When Ga$_{4}$AlP$_{2}$Bi$_{3}$ (space group R3m, #160) is calculated with SevenNet-0 (machine-learned potential) (remark: without LO-TO splitting), the highest-frequency Γ mode without LO–TO splitting is 333 cm⁻¹.

When Sn$_{2}$HfGeO$_{8}$ (space group Imm2, #44) is calculated with r2SCAN, the formation enthalpy is -2.28 eV/atom.

When Sc2ZnIn (space group Fm-3m) is calculated with RPA@r2SCAN, the formation enthalpy is -0.41 eV/atom.

When Mo$_{2}$Ti$_{2}$S$_{5}$Te$_{3}$ (space group P3m1, #156) (+2.25% strain along the [1$\bar{1}$00] axis, no transverse cell relaxation) is calculated with HSE06+D3(BJ), the DOS within ~0.4 eV of E$_{F}$ is 0.192 states/eV per atom, the ΔE vs. the undeformed cell is 4.406 meV per atom and the axial stress under uniaxial loading (tensile positive) is 3.481 GPa.

When rubidium niobate (space group R3m, #160) is calculated with r2SCAN0, the theoretical direct band gap is 6.000 eV.

We ran PBEsol on the cobalt aluminum germanide Co$_{4}$Al$_{3}$Ge (space group P4/mmm, #123) and found that its formation enthalpy is -0.50 eV/atom.

When alpha-quartz silicon dioxide (pressure: 4.5 GPa) is calculated with PET-OMAD-S (machine-learned potential), the average volume per atom is 11.6 Å³/atom. In experiments on SiO2 (P3221) at ambient pressure, the volume is 12.55 Å³/atom (diffraction).

When SnZn$_{2}$SiN$_{4}$ (space group I$\bar{4}$, #82) (+1% isotropic strain within the (001) plane) is calculated with LDA, the ΔE vs. the undeformed cell is 1.655 meV per atom and the average in-plane stress (tensile positive) is 2.292 GPa.